First-principles data

Within vdW-DF-cx, cubic strontium fluoride [Fm-3m, No. 225] is found to have a hole mass (harmonic mean over directions) of 2.132 m_e.
Within DFT-PBEsol, NaCl-type lutetium monosulfide (biaxially strained by +1.5% in the (001) plane) is found to have a density of 8.956 g/cm³, a mean distance to the nearest neighbour of 2.646 Å, a shortest distance from Lu to its first shell of neighbours of 2.646 Å, a longest distance from Lu to its first shell of neighbours of 2.693 Å and a strain normal to the (001) plane of -0.296 %.
Within DFT-PBE, hexagonal ZnPt [P-6m2, No. 187] is found to have a density of states within about 0.2 eV of the Fermi level of 0.494 states/eV per atom, a mean Fermi velocity of 7.181 10⁵ m/s, a Drude plasma energy (mean over directions) of 7.726 eV, a Drude plasma energy (in the basal plane) of 7.076 eV, a Drude plasma energy (along c) of 8.885 eV and a resistivity times mean free path, ρλ (mean over directions) of 7.445 10⁻¹⁶ Ω m².
niobium metal was studied in DFT-PBEsol, where its volume equals 17.5 Å³ per atom. When it is measured, the volume is 17.98 Å³/atom (diffraction).
perovskite MgCNi3 (under 3 GPa) was studied in PET-OMAD-S (machine-learned potential), where its volume equals 10.6 Å³ per atom.
zinc-blende ZnO was studied in DFT-PBEsol, where its hole mass (harmonic mean over directions) equals 0.328 m_e, its shear modulus (Hill average) equals 39.57 GPa, its Young's modulus (Hill average) equals 108.8 GPa, its elastic constant C11 equals 170.6 GPa and its elastic constant C12 equals 132.4 GPa. Experiment gives ZnO (P63mc) a shear modulus of 45.6 GPa (polycrystal, 298 K) and a Young's modulus of 123.6 GPa (single crystal, 298 K). Experiment gives ZnO (wurtzite, P63mc) a hole mass of 0.59 m_e.
Within DFT-PBEsol, hexagonal PtTe [P63/mmc, No. 194] is found to have a density of 12.51 g/cm³, a mean distance to the nearest neighbour of 2.787 Å, a lattice constant a of 4.226 Å, a lattice constant c of 5.537 Å and a mean distance from the Pt site to its 6 nearest neighbours of 2.793 Å. In experiments on it, a = 4.14, c = 5.46 Å (NiAs type (B8)).
Within DFT (LDA), trigonal YGaN2 [P3m1, No. 156] is found to have a mean electron mass of 0.15 electron masses.
Within PBE+D3(BJ), antifluorite sodium selenide (biaxially strained by +1% in the (111) plane) is found to have a calculated smallest direct gap of 2.123 eV.
NaLiH2 [P4/mmm] was studied in MS2, where its volume equals 11.0 Å³ per atom.
rock-salt SrO [Fm-3m] (-1% biaxial strain in the (001) plane) was studied in HSE06@PBE, where its calculated band gap equals 4.98 eV. Experimentally, unstrained SrO (Fm-3m) has a band gap of 5.8 eV.
Within GW (G₀W₀@PBE), zinc-blende InP [F-43m] (+1.5% uniaxial strain along [001], other dimensions held) is found to have a calculated smallest direct gap of 1.165 eV. In experiments on unstrained InP (sphalerite, F-43m), the band gap is 1.3 eV.
vacancy-ordered double perovskite cesium hexaiodoplatinate was studied in DFT-r2SCAN, where its volume equals 43.0 Å³ per atom. In the lab, it shows a volume of 40.73 Å³/atom (diffraction).
Within DFT-PBEsol, chalcopyrite copper gallium telluride is found to have a shear modulus (Hill average) of 26.58 GPa, a Young's modulus (Hill average) of 68.88 GPa, an elastic constant C11 of 79.38 GPa, an elastic constant C12 of 45.02 GPa, an elastic constant C13 of 44.59 GPa and an elastic constant C33 of 78.52 GPa. Experimentally, CuGaTe2 (I-42d) has a Young's modulus of 60.4 GPa (chalcopyrite, ultrasound).
Within HSE06@PBE, matlockite (PbFCl) [P4/nmm] is found to have a calculated smallest direct gap of 4.523 eV. Measurements on it find a band gap of 5.2 eV (single crystal, reflection spectroscopy).
Within DFT-PBE, α-lithium antimonide is found to have a volume of 19.8 Å³ per atom. Experimentally, Li3Sb (P63/mmc) has a volume of 19.88 Å³/atom (diffraction).
Within DFT-r2SCAN, cubic Ca3SiN [Pm-3m, No. 221] (at the lattice parameters of Ca3GeN) is found to have an electrons' mean free path at 300 K of 3.912 nm.
Within DFT-PBEsol, CaAl2Ge2 [P-3m1] is found to have an energy of formation of -0.42 eV per atom.
Within PBE0@PBE, rhombohedral KYO2 [R-3m, No. 166] is found to have a calculated smallest direct gap of 6.758 eV.
zinc-blende boron phosphide [F-43m, No. 216] was studied in GFN1-xTB (tight binding), where its mean electron mass equals 0.52 electron masses. Experiment gives BP (F-43m) an electron mass of 0.67 m_e (zincblende, 300 K).
β-potassium bismuth sulfide (at the lattice parameters of TlBiS2) was studied in revPBE (remark: doubtful), where its hole mass (harmonic mean over directions) equals 1.727 m_e.
Within SCC-DFTB (tight binding), hexagonal close-packed elemental silver (under uniaxial strain of +3% in the [1-100] direction) (remark: without LO-TO splitting) is found to have a top optical phonon of 104 cm⁻¹.
AlB2-type titanium diboride (under 1.5 GPa) was studied in DFT-PBEsol, where its resistivity at 300 K equals 6.3 μΩ cm. In the lab, TiB2 (P6/mmm) at ambient pressure shows a resistivity of 9 μΩ cm (298 K, probably sintered sample).
orthorhombic InGaNAs [Pmm2, No. 25] was studied in DFT-PBEsol, where its calculated band gap equals 0.00 eV.